First-principles data

[r²SCAN+SOC] AlAg7 [Fmmm]: density of electronic states g(E) within roughly 0.2 eV on either side of the Fermi level = 0.271 states/eV per atom
[HSE12s] Ta3NbW2Co2 [Pmm2], on the lattice of Ta3NbW2Ru2: density of electronic states g(E) within roughly 0.2 eV on either side of the Fermi level = 0.570 states/eV per atom, spin polarisation in the vicinity of the Fermi level = 51.48 %, largest on-site spin moment = 2.002 μB
[r²SCAN] Sn6CoLa [P4/mmm], pressurized to 0.5 GPa: density of electronic states g(E) within roughly 0.2 eV on either side of the Fermi level = 0.779 states/eV per atom
[LAK] B27 TiSi: density of electronic states g(E) within roughly 0.2 eV on either side of the Fermi level = 0.262 states/eV per atom
[r²SCAN] Pt2CoSc3 [P4/mmm]: density of electronic states g(E) within roughly 0.2 eV on either side of the Fermi level = 0.396 states/eV per atom, spin polarisation in the vicinity of the Fermi level = 29.76 %, largest on-site spin moment = 1.497 μB
[TPSS] Bi3KCs [Fmmm]: density of electronic states g(E) within roughly 0.2 eV on either side of the Fermi level = 0.259 states/eV per atom
[GGA-PBEsol] Cr3P4 [Immm]: density of electronic states g(E) within roughly 0.2 eV on either side of the Fermi level = 0.551 states/eV per atom
[AM05] PdPtMn2 [Pmmm] (remark: not the ground state): density of electronic states g(E) within roughly 0.2 eV on either side of the Fermi level = 0.467 states/eV per atom, mean Fermi speed = 5.283 10⁵ m/s, spin polarisation in the vicinity of the Fermi level = -29.55 %, largest on-site spin moment = 3.813 μB; vs experiment: PdPtMn2 (L1_0 (CuAu-I type), Pt/Pd disordered, P4/mmm): ordered moment = 4.093 μB (for Mn, 296 K, neutron powder diffraction)
[AM05] A15 AuV3 [Pm-3n], under uniaxial strain of -0.5% in the [001] direction: density of electronic states g(E) within roughly 0.2 eV on either side of the Fermi level = 1.796 states/eV per atom
[HSE12+SOC] CoIrGeSi3 [R3m]: density of electronic states g(E) within roughly 0.2 eV on either side of the Fermi level = 0.224 states/eV per atom
[GGA-PBEsol] Al5N2As3 [R3m]: density of electronic states g(E) within roughly 0.2 eV on either side of the Fermi level = 0.086 states/eV per atom
[PBEsol+SOC] AlCu3Co [I4mm]: density of electronic states g(E) within roughly 0.2 eV on either side of the Fermi level = 0.762 states/eV per atom, largest on-site spin moment = 1.266 μB, largest magnitude of the atomic orbital moment μL = 0.098 μB
[r²SCAN+rVV10] AlNi2V [P4/mmm], ε_biax = -2% in the (001) plane: density of electronic states g(E) within roughly 0.2 eV on either side of the Fermi level = 0.882 states/eV per atom, mean Fermi speed = 3.211 10⁵ m/s, strain energy per atom = 5.205 meV atom⁻¹, average in-plane stress (σxx + σyy)/2 (tensile > 0) = -3.918 GPa
[PBEsol+SOC] Co5USi3 [P4/mmm], ε_biax = +0.75% in the (001) plane: density of electronic states g(E) within roughly 0.2 eV on either side of the Fermi level = 1.551 states/eV per atom, largest on-site spin moment = 1.118 μB, largest magnitude of the atomic orbital moment μL = 1.937 μB
[LDA] Al6Cu3Ru [P3m1], applied [1-100]–[0001] shear of +1.2%: density of electronic states g(E) within roughly 0.2 eV on either side of the Fermi level = 0.205 states/eV per atom
[GGA-PBEsol] Ga3AgBa [I4mm]: density of electronic states g(E) within roughly 0.2 eV on either side of the Fermi level = 0.421 states/eV per atom
[GGA-PBEsol] MnNi3Pt [I4mm], on the lattice of MnNi3Co: density of electronic states g(E) within roughly 0.2 eV on either side of the Fermi level = 1.370 states/eV per atom, spin polarisation in the vicinity of the Fermi level = 23.56 %, largest on-site spin moment = 2.282 μB
[HSE06] Cu3AsSe4 [P-43m]: density of electronic states g(E) within roughly 0.2 eV on either side of the Fermi level = 0.167 states/eV per atom
[r²SCAN+rVV10] Sr2CoGe [R3m], +2% uniaxial strain along [0001]: density of electronic states g(E) within roughly 0.2 eV on either side of the Fermi level = 0.986 states/eV per atom, strain energy per atom = 1.619 meV atom⁻¹, σ (uniaxial, tension positive) = 0.862 GPa
[WC] AlCuNd [P-62m]: density of electronic states g(E) within roughly 0.2 eV on either side of the Fermi level = 4.885 states/eV per atom, spin polarisation in the vicinity of the Fermi level = 89.96 %, largest on-site spin moment = 3.263 μB
[HSE06] rock-salt InP [Fm-3m]: density of electronic states g(E) within roughly 0.2 eV on either side of the Fermi level = 0.415 states/eV per atom, mean Fermi speed = 8.264 10⁵ m/s
[r²SCAN] CuZr3P [Cmcm]: density of electronic states g(E) within roughly 0.2 eV on either side of the Fermi level = 0.854 states/eV per atom, shear modulus (VRH average) = 45.49 GPa, VRH Young's modulus = 121.1 GPa, VRH Poisson's ratio = 0.331, isotropic aggregate VP = 5.385 km s⁻¹, speed of sound (shear waves, polycrystal) = 2.705 km s⁻¹
[HSE06] NiPd2CoSi4 [Pm]: density of electronic states g(E) within roughly 0.2 eV on either side of the Fermi level = 0.166 states/eV per atom
[r²SCAN] Ga4N3P [R3m], pressurized to 6 GPa: density of electronic states g(E) within roughly 0.2 eV on either side of the Fermi level = 0.048 states/eV per atom
[r²SCAN] Al2Pt2Ce [P4/nmm] (remark: doubtful): density of electronic states g(E) within roughly 0.2 eV on either side of the Fermi level = 1.233 states/eV per atom
[r²SCAN] SnPdSc [P-62m], under uniaxial strain of +2% in the [0001] direction: density of electronic states g(E) within roughly 0.2 eV on either side of the Fermi level = 0.336 states/eV per atom, strain energy per atom = 1.476 meV atom⁻¹, σ (uniaxial, tension positive) = 1.030 GPa
[r²SCAN+rVV10] Sr [Im-3m], ε_biax = +0.75% in the (111) plane: density of electronic states g(E) within roughly 0.2 eV on either side of the Fermi level = 1.544 states/eV per atom, mean Fermi speed = 2.879 10⁵ m/s, strain energy per atom = 0.720 meV atom⁻¹, average in-plane stress (σxx + σyy)/2 (tensile > 0) = 0.219 GPa
[GGA-PBEsol] NiCo2Hf3Si3 [P3m1]: density of electronic states g(E) within roughly 0.2 eV on either side of the Fermi level = 0.367 states/eV per atom
[vdW-DF2] Pt2Nb3Hf3 [Pmm2], under uniaxial strain of -3% in the [010] direction: density of electronic states g(E) within roughly 0.2 eV on either side of the Fermi level = 0.741 states/eV per atom, strain energy per atom = 14.78 meV atom⁻¹, σ (uniaxial, tension positive) = -8.138 GPa
[r²SCAN+SOC] GaAlZn2Au4La2 [C222], applied [100]–[010] shear of +1.8% (remark: doubtful: the k-mesh, or the interpolation on it, may be too coarse): density of electronic states g(E) within roughly 0.2 eV on either side of the Fermi level = 0.592 states/eV per atom
[revTPSS] Hf2NbGe2 [P4/mbm]: density of electronic states g(E) within roughly 0.2 eV on either side of the Fermi level = 0.455 states/eV per atom
[HISS] UAu4Al [F-43m]: density of electronic states g(E) within roughly 0.2 eV on either side of the Fermi level = 0.975 states/eV per atom, spin polarisation in the vicinity of the Fermi level = 85.08 %, largest on-site spin moment = 2.767 μB